Computed values

Formula, Space group, Case, Theory, Remark, Result, experiment
As4 Ge1 Hg1 Mg1 Si1, "I-4, #82", -, AM05, -, heat of formation -0.13 eV per atom, -
TaNi2Ga, P4/mmm, -, PET-OMat-S (machine-learned potential), without LO-TO splitting, ω_max(Γ) 227 1/cm, -
Hf1 S1 Se1, "P3m1, #156", -, HSE06+D3(BJ), -, volume per atom 22.2 Å3/atom, -
As1 Cs2 Li1 Na3 P1, "Pm, #6", -, r2SCANh, -, volume per atom 31.2 Å3/atom, -
MgRhZn intermetallic, "Amm2, #38", -, PET-OMAD-S (machine-learned potential), -, frequency of the lowest Γ-point optical mode (negative values denote imaginary frequencies) 71.91 1/cm, -
As3 Cd1 Mg1 Sb1 Si2, "P1, #1", -, Hartree-Fock, -, shear modulus (VRH average) 40.52 GPa; E_VRH 100.6 GPa; ω_max(Γ) of the simulation cell 415.5 1/cm; energy relative to the composition-weighted average of MgCdSi₂As₄ and MgCdSi₂Sb₄ in their I-4 forms 21.12 meV/atom; ν_VRH 0.241; aggregate compressional wave velocity V_P 5.287 km/s, -
lanthanum indium iron oxide (La₂InFeO₆), "R-3, #148", -, DFT-PBEsol, not the ground state, single-crystal elastic constant C11 73.54 GPa; single-crystal elastic constant C12 325.7 GPa; single-crystal elastic constant C13 95.06 GPa; single-crystal elastic constant C33 226.6 GPa; single-crystal elastic constant C44 -431.8 GPa; largest local magnetic moment (spin contribution) 3.879 Bohr magnetons, -
Ca2 O7 P2, "C2/m, #12", -, HISS, -, volume per atom 13.0 Å3/atom, Ca2 O7 P2 (P41): volume = 12.27 Å³/atom (diffraction)
Cd1 Pb2 S2 Se1, "P-3m1, #164", -, PET-OMAD-S (machine-learned potential), -, bulk modulus B 59 GPa, -
thallium tin magnesium telluride (Tl₂SnMg₂Te₄), "C2/m, #12", -, DFT-PBEsol, -, theoretical E_g^dir 0.989 eV, -
Y3ZnCu2, P4/mmm, -, DFT-HSE06, -, theoretical band gap 0.00 eV, -
barium lutetium oxide (Ba₃Lu₄O₉), "R32, #155", strained +1.8% in shear between [11-20] and [1-100], DFT-r2SCAN, -, mean nearest-neighbour distance 2.267 Å; minimum first-shell coordination distance d_min of O 2.146 Å; longest O bond length in the first coordination shell 2.367 Å, -
scandium nickel silicide (ScNiSi), "P-62m, #189", -, DFT-PBEsol, -, heat of formation -0.86 eV per atom, -
Rb2 Si1 Te4 Zn1, "I-42m, #121", -, PBE0, -, theoretical band gap 2.61 eV, -
Fr2Cs3RbH6, Cm, -, PET-MAD-S 1.6 (machine-learned potential), -, heat of formation -0.19 eV per atom, -
Cs2 Li2 Se1 Te1, "P4mm, #99", -, DFT-PBEsol, doubtful, m_e* 0.58 m_e, -